DFT results

K₂SeBr₆ [Fm3̄m, No. 225], +2% uniaxial strain along [111], other dimensions held by DFT (PBE) -> energy relative to the unstrained structure 0.467 meV per atom, σ (uniaxial, tension positive) 0.354 GPa
SiGe5N8 [Pm], +1.5% uniaxial strain along [001] by mBJ (remark: doubtful) -> hole effective mass m_h* harmonically averaged over directions 5.259 m0
ZnNiPCl [I4̄m2, No. 119] by DFT (PBE) -> formation enthalpy -0.2 eV/atom
PbSi₇C₄Ge₄ [P3m1, No. 156] by PET-OMAD-S (machine-learned potential) -> formation enthalpy 0.2 eV/atom
CaMg₄Y [P6̄m2, No. 187], +1.6% biaxial strain in the (0001) plane by WC -> cell volume per atom 27 A^3/atom
VZr2N3 [I4/mmm], on the lattice of HfZr2N3 by DFT (PBE) -> average distance from each atom to its closest neighbor 2.206 angstrom, ⟨d_NN⟩ (V site, 6-fold coordination) 2.279 angstrom
Er₃Mn₆Ge₂ [Im3̄m, No. 229] by DFT (PBE) -> a 9.046 angstrom
Ta₂NbN₃ [P3̄m1, No. 164] by DFT (PBEsol) -> mass per unit volume 12.97 g/cm3, average distance from each atom to its closest neighbor 2.214 angstrom, a 2.896 angstrom, lattice constant c 17.52 angstrom
InBNP [P6̄m2, No. 187] by rVV10 -> elastic constant C33 22.27 GPa, elastic constant C44 2.39 GPa, Voigt-Reuss-Hill Poisson ratio ν_VRH 0.330
LiCdAuSn [F4̄3m, No. 216], on the lattice of LiMgAuSn by r²SCAN+rVV10 -> electronic density of states near the Fermi level (within about 0.2 eV) 0.203 states/eV per atom, average Fermi velocity 11.24 10⁵ m/s
WSeTe [P6₃mc, No. 186], -1% uniaxial strain along [11-20] by DFT-LDA -> hole effective mass m_h* harmonically averaged over directions 1.000 m0
KLaRu₂O₆ [Amm2, No. 38], +2.4% biaxial strain in the (001) plane by MACE-MPA-0 (machine-learned potential) -> energy relative to the unstrained structure 11.50 meV per atom, mean biaxial stress (tension positive) 6.063 GPa
HfSiO4 [P-4m2] by DFT (PBE) -> cell volume per atom 10 A^3/atom; vs experimental value: HfSiO4 (I41/amd): volume 10.73 Å³/atom (diffraction)
NiFe₂O₄ [Fd3̄m, No. 227], at 5 GPa by DFT (PBEsol) -> magnetic moment 0.6 μ_B/atom; vs experimental value: NiFe2O4 (spinel, Fd-3m) at ambient pressure: saturation moment per atom 0.329 μB (low temperature)
WMoP₃Sb [Cm, No. 8], on the lattice of WMoP3As by DFT (r2SCAN) -> electronic density of states near the Fermi level (within about 0.2 eV) 0.162 states/eV per atom
Na₂CuBr₃ [P3̄m1, No. 164] by DFT (PBEsol) -> cell volume per atom 23 A^3/atom